Calculations on cubic Na4BrCl3 in Pm-3m, no. 221 with r2SCAN0 yield a theoretical direct gap Eg^dir of 7.38 eV, a density of 2.51 g/cc and an energy relative to competing phases of 10 meV/atom.

With r2SCAN+U, we obtain for monoclinic HfYbCe2O6 in P2_1/c, no. 14 a theoretical direct gap Eg^dir of 0.22 eV.

Calculations on monoclinic VCaLi3N3 in C2/m, no. 12 with HSE06 hybrid DFT yield a theoretical direct gap Eg^dir of 1.38 eV.

Calculations on K2AgTaS4 in Fddd with GGA-PBE yield a theoretical direct gap Eg^dir of 2.47 eV.

Calculations on CaIn2S4 in Fd-3m with HSE06 hybrid DFT yield a theoretical direct gap Eg^dir of 2.75 eV. In the lab, CaIn2S4 (Fd-3m) shows an optical gap of 2.03 eV (powder, direct, hydrothermal microspheres, UV-Vis DRS Tauc plot).

Calculations on cubic lanthanum ferrite in Im-3, no. 204 with r2SCAN+U yield a theoretical direct gap Eg^dir of 2.85 eV.

Calculations on tetragonal LiCsF2 in P4/nmm, no. 129 with r2SCAN+rVV10 yield a theoretical direct gap Eg^dir of 7.10 eV.

With HSE06 hybrid DFT, we obtain for tetragonal Ga2TeS2 in I4_1md, no. 109 a theoretical direct gap Eg^dir of 3.17 eV.

Calculations on tetragonal InAuSe2 in P-42_1m, no. 113 with HSE06 hybrid DFT yield a theoretical direct gap Eg^dir of 2.62 eV.

With GGA-PBE, we obtain for CsSbCl6 in R-3 a theoretical direct gap Eg^dir of 1.90 eV.

Calculations on hexagonal sodium diselenide in P6_3/mmc, no. 194 with HSEsol yield a theoretical direct gap Eg^dir of 1.42 eV, a density of 3.42 g/cc and an energy relative to competing phases of -7 meV/atom. Experimentally, it has a density of 3.35 g/cm³ (Li2O2 type).

Calculations on orthorhombic LuBrF2 in Cmcm, no. 63 with HSE06+D3 yield a theoretical direct gap Eg^dir of 5.68 eV, a density of 6.92 g/cc and an energy relative to competing phases of 126 meV/atom.

With GGA-PBE, we obtain for tetragonal WNbMnO6 in P4_2nm, no. 102 a theoretical direct gap Eg^dir of 0.13 eV.

With HSE06 hybrid DFT, we obtain for monoclinic lithium peroxide in P2_1/c, no. 14 a theoretical direct gap Eg^dir of 5.24 eV. Experimentally, Li2O2 (P63/mmc) has an optical gap of 3.0 eV (powder, 295 K, UV/Vis diffuse reflectance).

Calculations on tetragonal PbSr2BaF8 in I4/mmm, no. 139 with r2SCAN0 yield a theoretical direct gap Eg^dir of 7.95 eV, a density of 5.42 g/cc and an energy relative to competing phases of 10 meV/atom.

With HSE06 hybrid DFT, we obtain for CuBe2AlSe4 in P2221 a theoretical direct gap Eg^dir of 2.79 eV, a density of 4.54 g/cc and an energy relative to competing phases of 32 meV/atom.